First-principles data

Task: estimate the PBE result for BaMnSb2 (space group I4/mmm) (ε_biax = +0.5% in the (001) plane).
Answer: maximum local spin moment 3.795 Bohr magnetons, energy difference ΔE with respect to the unstrained lattice 0.362 meV per atom and half-trace of the in-plane stress tensor (compression negative) 0.378 GPa
Experiment gives BaMnSb2 (I4/mmm) an ordered moment of 3.95 μB (for Mn, at 4 K, by neutron diffraction, on a single crystal).

Task: estimate the HSE06 result for CrTiCN (space group Cm).
Answer: maximum local spin moment 2.536 Bohr magnetons

Task: estimate the PBEsol+U result for a 2D form of Ti2Cl3Br3.
Answer: maximum local spin moment 0.840 Bohr magnetons

Q: What does PBE+rVV10L give for VNbO4 (space group I-4m2) (↑↓↑↓ spin stacking of (001) planes)?
A: The maximum local spin moment is 1.648 Bohr magnetons.

Q: What does PBE+U give for Ca2GdPt3As3 (space group I41md)?
A: The maximum local spin moment is 6.900 Bohr magnetons.

Task: estimate the PBE result for LaFe3B (space group Imma).
Answer: maximum local spin moment 1.970 Bohr magnetons

Q: What does PBEsol give for MgV2O4 (space group I41/amd) (ε_biax = +1% in the (001) plane) (remark: doubtful: differences from other cells or methods may come from unequal k-meshes, smearings or other settings)?
A: The maximum local spin moment is 1.264 Bohr magnetons.
In the lab, unstrained MgV2O4 (I41/amd) shows an ordered moment of 0.7 μB (for V, neutron diffraction).

Q: What does PBE give for Hf3Co2Ge (space group Fd-3m)?
A: The maximum local spin moment is 0.000 Bohr magnetons.

Q: What does PBEsol give for M′-type NdTaO4?
A: The maximum local spin moment is 2.811 Bohr magnetons.

Q: What does r2SCAN+rVV10 give for alpha-VSO5 (↑↓↑↓ spin stacking of (100) planes)?
A: The maximum local spin moment is 1.048 Bohr magnetons.

Q: What does BLYP give for CuCr4AlS8 (space group F-43m)?
A: The maximum local spin moment is 3.013 Bohr magnetons.
Measurements on it find an ordered moment of 2.2 μB (for Cr, 2 K, powder neutron diffraction).

Task: estimate the PBEsol result for BaCoF4 (space group Cmc21) (ε_biax = +1% in the (001) plane).
Answer: maximum local spin moment 2.678 Bohr magnetons, energy difference ΔE with respect to the unstrained lattice 0.528 meV per atom and half-trace of the in-plane stress tensor (compression negative) 0.804 GPa
When unstrained BaCoF4 (Cmc21) is measured, the ordered moment is 3.4 μB (for Co, 4.7 K).

Task: estimate the LDA result for NbFeB (space group P-62m) (remark: doubtful).
Answer: maximum local spin moment 0.000 Bohr magnetons

Q: What does HSE06 give for MnZnS2 (space group Cm) (ε_biax = +2% in the (010) plane, all other strains zero)?
A: The maximum local spin moment is 4.386 Bohr magnetons.

Q: What does PBE give for BaCoP (space group P213)?
A: The maximum local spin moment is 0.000 Bohr magnetons.

Task: estimate the PBE+U result for Na2MnTlF7 (space group Ima2).
Answer: maximum local spin moment 4.630 Bohr magnetons

Task: estimate the r2SCAN result for In2CrMnO6 (space group P21/c).
Answer: maximum local spin moment 3.770 Bohr magnetons

Task: estimate the PBE+U result for BaCoNiF6 (space group Cc).
Answer: maximum local spin moment 2.790 Bohr magnetons

Q: What does r2SCAN give for Cr3Mn3Ag4O12 (space group F222)?
A: The maximum local spin moment is 4.170 Bohr magnetons.

Task: estimate the r2SCAN result for NbV3O8 (space group Cm).
Answer: maximum local spin moment 1.680 Bohr magnetons

Task: estimate the HSE06 result for MoReS3Se (space group P3m1).
Answer: maximum local spin moment 0.479 Bohr magnetons

Task: estimate the RPBE+U result for Cs2MoHgF6 (space group Fm-3m).
Answer: maximum local spin moment 1.746 Bohr magnetons

Task: estimate the HSE06 result for NdSH (space group P4/nmm).
Answer: maximum local spin moment 2.846 Bohr magnetons

Q: What does r2SCAN+rVV10 give for Li3Fe3TeO8 (space group R-3m) (uniaxial [0001] strain of +1.6%, laterally clamped)?
A: The maximum local spin moment is 3.836 Bohr magnetons.